Simulation summary

NbNiSi4 [R-3m]
functional: r2SCAN
remark: doubtful: it includes the strain energy of another functional's geometry
E_form: -0.26 eV/atom

Li3Co2NiO6 [C2/m]
functional: LDA
remark: doubtful: it includes the strain energy of another functional's geometry
E_form: -1.80 eV/atom

hexagonal La5Pb3 [P6_3/mcm]
functional: RPBE
remark: doubtful: it includes the strain energy of another functional's geometry
E_form: -0.53 eV/atom
lab value: formation enthalpy = -0.748 eV/atom (300 K, direct isoperibol calorimetry)

cubic perovskite caesium calcium fluoride [Pm-3m]
functional: LDA
E_form: -3.75 eV/atom

rhombohedral SbGaSeTe2 [R3m]
functional: LDA
E_form: -0.20 eV/atom

orthorhombic Re3Ir5 [Pmm2]
functional: MACE-MPA-0 (machine-learned potential)
E_form: -0.14 eV/atom

monoclinic Na2TaNbAs4 [C2/m]
functional: PET-OMat-S (machine-learned potential)
remark: doubtful: it relaxed to a cell whose proportions differ from the given one's by over 8%
E_form: -0.40 eV/atom

trigonal VMo2S3Se3 [P3m1]
functional: LAK
remark: doubtful: it includes the strain energy of another functional's geometry
E_form: -0.78 eV/atom

monoclinic NdCo8As2 [C2/m]
functional: PBE
E_form: -0.18 eV/atom

monoclinic W4S3Te5 [Pm]
functional: rev-vdW-DF2
E_form: -0.31 eV/atom

cubic LiSrTiH6 [F-43m]
functional: PBE
E_form: -0.18 eV/atom

rhombohedral Ru2RhNiAl4 [R-3m]
functional: PET-OMat-S (machine-learned potential)
E_form: -0.80 eV/atom